ScSeF in C2/m (+2.25% biaxial strain in the (001) plane) was studied in MACE-MPA-0+D3(BJ) (machine-learned potential), where its cell volume per atom equals 18.3 A^3/atom.
Within BEEF-vdW, orthorhombic Rb2ZnO2 in Ibam is found to have a cell volume per atom of 20.4 A^3/atom. Experimentally, Rb2ZnO2 (P21/c) has a volume of 21.15 Å³/atom (diffraction).
Within PBEsol, RbHSe in P-1 is found to have a cell volume per atom of 28.1 A^3/atom.
Zr3Pt3Ge2C in I-4m2 was studied in r2SCAN, where its cell volume per atom equals 18.6 A^3/atom.
Within r2SCAN, rhombohedral CsAsS2 in R-3m is found to have a cell volume per atom of 26.0 A^3/atom.
Within PBEsol, orthorhombic TiTa2Ge6 in C222 is found to have a cell volume per atom of 15.7 A^3/atom.
Within r2SCAN, orthorhombic TaSi2 in Fddd is found to have a cell volume per atom of 14.6 A^3/atom. As measured, TaSi2 (P6422) has a volume of 14.47 Å³/atom (diffraction).
Within PBEsol, LiAuTe2 in P3m1 is found to have a cell volume per atom of 27.4 A^3/atom.
Within r2SCAN, LuScGe2O7 in C2 is found to have a cell volume per atom of 12.9 A^3/atom.
orthorhombic SnO2 in Fddd was studied in PBEsol, where its cell volume per atom equals 13.8 A^3/atom. Measurements on SnO2 (P42/mnm) find a volume of 11.91 Å³/atom (diffraction).
hexagonal In3N2As in P63mc was studied in PET-OMAD-S (machine-learned potential), where its cell volume per atom equals 19.1 A^3/atom.
orthorhombic K3Na6As2P in Immm (ε_biax = +3% in the (010) plane) was studied in HSE06, where its cell volume per atom equals 25.4 A^3/atom.
Within LDA, hexagonal HfAgZn in P-6m2 is found to have a cell volume per atom of 16.4 A^3/atom.
trigonal Ge2As2Te5 in P-3m1 (ε_biax = -0.8% in the (10-10) plane) was studied in r2SCAN+rVV10, where its cell volume per atom equals 27.1 A^3/atom.
Within r2SCAN, orthorhombic Ti3Ru3IrRh2Al3 in Imm2 is found to have a cell volume per atom of 13.9 A^3/atom.
K3AuC4N4 in R3c was studied in r2SCAN, where its cell volume per atom equals 20.1 A^3/atom.